Simulation summary

CdPb2Br6, two-dimensional crystal | SCAN | calculated band gap 3.37 eV
(110) zinc-blende indium(III) arsenide surface (F-43m), 4.3 Å slab | PBEsol | ionization potential 5.11 eV [expt.: ionisation energy = 5.31 eV (single crystal, (110) face, 2.5e+15 carriers per cm³, 300 K, photoelectric emission)]
Y2Sc2AlN5 (Cm) | PBEsol | calculated band gap 0.37 eV
YPbPS (P4/mmm), (110) surface, 8.7 Å film | rev-vdW-DF2 | electron affinity 3.38 eV
ordered Sc0.25In0.25Ga0.5BN2 (C2) | PET-OMat-S (machine-learned potential) | bulk modulus 225 GPa
CaMg2Bi2 (P-3m1) | r2SCAN | lattice constant a 4.745 Å | lattice constant c 7.702 Å [expt.: a = 4.724, c = 7.651 Å (173 K, diffraction)]
Ga5AlN6 (P31m), neutral Ga vacancy (site 1 of 2), 36-atom cell | PBE+D3(BJ) | net spin moment of the cell 3 μB | largest spin moment on one atom 0.657 μB
InGaSe2 (P-3m1) | HSE06@PBE | calculated band gap 1.10 eV
SiGe2N4 (P21/m), (010) surface, 7.6 Å film | optB88-vdW | ionization potential 6.05 eV
VCrTe3 (R-3) | HSE06 | net magnetic moment 1.01 μB per atom
ordered WS1.5Se0.5 (Pm), two-dimensional crystal, thickness of 2 layers | rev-vdW-DF2 | mean distance to the nearest neighbour 2.435 Å | height between the outermost atoms 9.668 Å | mean spacing of the layers 6.358 Å
PdPb2 (I4/mcm), Sn_Pb, substitution level 1/16 | PBEsol | density of states within about 0.4 eV of the Fermi level 0.482 states/eV per atom